Computed values

compound	symmetry	case	theory	remark	result	observed
BiNa	-	(110) surface slab, roughly 12 Å in thickness, corresponding to a {100} face of the cubic parent	PW91	doubtful	density of states within about 0.2 eV of the Fermi level 0.532 states/eV per atom	-
Sn2Ge3SeTe4	Cm	-	PET-OMAD-S (machine-learned potential)	-	shear modulus (Hill average) 21.85 GPa; Young's modulus (Hill average) 54.83 GPa; Poisson's ratio (Hill average) 0.255; longitudinal speed of sound in a polycrystal 3.245 km/s; transverse speed of sound in a polycrystal 1.861 km/s; elastic Debye temperature 203.9 K	-
Pb4InTe5	I4/mmm	(100) face, 4.5 Å thick film	GGA-PBEsol	-	surface energy 0.25 J/m²	-
2H delafossite InCuO2	-	-	PET-MAD-S 1.6 (machine-learned potential)	-	volume 13.6 Å³ per atom	InCuO2 (R-3m): volume = 13.60 Å³/atom (diffraction)
B-Nb2O5	-	-	HSE06@PBE	-	computed widest gap near the Fermi level 4.444 eV; computed gap between filled and empty levels 4.444 eV	Nb2O5 (orthorhombic T-phase, Pbam): band gap = 3.42 eV (powder, UV-vis spectroscopy)
TiZrSrBaO6	Pmmm	-	MACE-MPA-0 (machine-learned potential)	doubtful: the cell and its end members may not have kept one structure	energy of mixing from Ba2ZrTiO6 and Sr2ZrTiO6 in the P4/mmm structure 2.795 meV/atom	-
HfTiO4	P-421m	(100) surface, 9.3 Å film	DFT-LDA	-	electron affinity 4.92 eV	-
NbWS2Se2	P3m1	-	MS2	-	density of states within about 0.4 eV of the Fermi level 0.376 states/eV per atom	-
MnGe	P213	(001) surface, 7.1 Å film	r²SCAN	-	work function 4.38 eV	-
Sr2Cl2BrI	R3m	(11-20) face, 7.2 Å thick film	HSE06@PBE	-	ionization potential 6.49 eV	-
Sn4As3	R-3m	(10-11) face, 3.6 Å thick film	r²SCAN	doubtful: it includes the strain energy of another functional's geometry	surface energy 0.55 J/m²	-
NbNaO3	R3c	titanium on the niobium site (Ti_Nb), substitution level 1/8	DFT-LDA	doubtful	net spin moment of the cell 0.324 μB; largest spin moment on one atom 0.030 μB	-
C49 TiSi2	Cmcm	(001) face, 8.9 Å thick film	GGA-PBEsol	-	mean distance to the nearest neighbour 2.465 Å; distance between the film's outermost nuclei 7.339 Å; shortest distance between two atoms 2.368 Å	-
wurtzite GaAs	P63mc	(11-20) face, 10.1 Å thick film	r²SCAN	doubtful: it includes the strain energy of another functional's geometry	surface energy 0.62 J/m²	GaAs (F-43m): surface energy = 0.87 J/m² ((110) face, fracture energy, fracture experiments)
ordered W0.5Mo0.5S2	P-6m2	vanadium on the molybdenum site, dopant: V, 25%	PBE+D3(BJ)	-	lattice constant a 3.157 Å; lattice constant c 11.93 Å; mean distance from the doped site to its 6 nearest neighbours 2.344 Å; change in volume per atom -1.123 %	-
tetragonal VLaO4	I41/amd	(110) face, 10.5 Å thick film	r²SCAN	-	electron affinity 4.17 eV	-